{"formula": "NaCl-type caesium fluoride", "xc": "r2SCANh", "computed band gap [eV]": 7.06, "measured": "band gap 9.9 eV (rocksalt)"}
{"formula": "orthorhombic YTe3 (yttrium tritelluride)", "sg": "#63", "xc": "revPBE+D3", "longitudinal sound speed cl [km/s]": 3.71, "transverse acoustic velocity [km/s]": 2.10, "TD [K]": 222, "measured": "Debye temperature 184 K (in the charge-density-wave state, from the low-temperature heat capacity, on a single crystal)"}
{"formula": "monoclinic SrHI3O9", "sg": "#14", "xc": "r2SCANh", "length of lattice vector a [Å]": 7.067, "cell parameter along the b axis [Å]": 16.074, "cell parameter along the c axis [Å]": 7.376, "β [degrees]": 93.12}
{"formula": "cubic Laves phase LaRh2", "xc": "rev-vdW-DF2", "net spin moment [μB per atom]": 0.00}
{"formula": "grossular (Ca3Al2Si3O12)", "xc": "rev-vdW-DF2", "length of lattice vector a [Å]": 11.886, "measured": "a = 11.619 Å (293 K, diffraction)"}
{"formula": "hexagonal Cr2GaC (chromium gallium carbide)", "sg": "#194", "xc": "MS2", "rigidity modulus μ of the isotropic aggregate [GPa]": 93.2, "Young's modulus (isotropic average) [GPa]": 232, "isotropic transverse contraction ratio": 0.242, "c11 [GPa]": 266, "c12 [GPa]": 108, "c13 [GPa]": 78.0}
{"formula": "zinc-blende magnesium sulphide", "xc": "GGA-PBEsol", "E_f [eV/atom]": -1.40, "measured": "MgS (Fm-3m): formation enthalpy -79.4 kcal/mol (298 K)"}
{"formula": "stannite CZGSe", "sg": "#121", "xc": "vdW-DF3-opt2", "volume [Å3/atom]": 22.1, "measured": "volume 21.73 Å³/atom (diffraction)"}